Simulation summary

Within HSEsol, SrCa₃Cu₄ in P3m1 (under uniaxial strain of +2% in the [1-100] direction) is found to have a density of states within about 0.2 eV of the Fermi level of 0.438 states/eV per atom.
Hg4SSe3 in P3m1 (on the lattice of Cd4SSe3) was studied in GGA-PBEsol, where its elastic constant C44 equals 10.69 GPa, its Poisson's ratio (Hill average) equals 0.402, its longitudinal speed of sound in a polycrystal equals 3.086 km/s, its transverse speed of sound in a polycrystal equals 1.248 km/s and its elastic Debye temperature equals 139.6 K.
Within MACE-MPA-0 (machine-learned potential), SiTe₂ (silicon ditelluride) in I4/mcm (pressurized to 3 GPa) is found to have a volume of 24.8 Å³ per atom.
Within r²SCAN, Ba₂TlVO₆ in R-3 (remark: doubtful) is found to have a formation energy of -2.40 eV per atom.
Within r²SCAN, BaIrSiO₆ in P312 (fixed BaIrGeO₆ cell) is found to have a net magnetic moment of 0.32 μB per atom.
Within PET-OMat-S (machine-learned potential), Pb7Se6Te in C2/m is found to have a shear modulus (Hill average) of 22.00 GPa, a Young's modulus (Hill average) of 56.35 GPa, a Poisson's ratio (Hill average) of 0.281, a longitudinal speed of sound in a polycrystal of 3.020 km/s, a transverse speed of sound in a polycrystal of 1.667 km/s and an elastic Debye temperature of 176.6 K.
Within GGA-PBEsol, Sc₃InO₆ in R3 (remark: doubtful) is found to have a hole mass (harmonic mean over directions) of 2.242 m_e.
C28H24N2O4S4 in P-1 (at 3 GPa) was studied in r2SCAN+D3(BJ), where its mean electron effective mass equals 1.52 electron masses.
Within PET-MAD-S 1.6+D3(BJ) (machine-learned potential), Te (tellurium) in C2/c is found to have a volume of 38.0 Å³ per atom. When Te (P3121) is measured, the volume is 33.99 Å³/atom (diffraction).
Al₃RhCo₄Ir₄ in P2/m was studied in PET-OMat-S (machine-learned potential), where its volume equals 13.0 Å³ per atom.
Within HISS, Sc₄IrCu₃ in I4/mmm (I4/mmm-ordered, unlike-pair fraction 42%) (remark: doubtful: it includes the strain energy of another functional's geometry) is found to have an energy relative to the P4/mmm order of -4.502 meV/atom.
Within r2SCAN+rVV10, Hf₂TaSnS₈ in P3m1 is found to have an elastic constant C33 of 36.86 GPa, an elastic constant C44 of 10.87 GPa and a Poisson's ratio (Hill average) of 0.225.
Within LDA (VWN), Ir₈Ag in I4/mmm is found to have a density of states within about 0.2 eV of the Fermi level of 1.168 states/eV per atom.
Ta₃W₆Mo₂ in C2/m was studied in LDA, where its density of states within about 0.4 eV of the Fermi level equals 0.446 states/eV per atom.
SrWO₄ (strontium tungstate) in I4₁/amd was studied in GGA-PBEsol, where its elastic constant C33 equals 145.3 GPa, its elastic constant C44 equals 20.71 GPa, its Poisson's ratio (Hill average) equals 0.351, its longitudinal speed of sound in a polycrystal equals 4.181 km/s, its transverse speed of sound in a polycrystal equals 2.003 km/s and its elastic Debye temperature equals 261.9 K.
Cu₅Al₂ in I4/mmm (pressurized to 2.5 GPa) was studied in OFR2, where its density of states within about 0.2 eV of the Fermi level equals 0.258 states/eV per atom.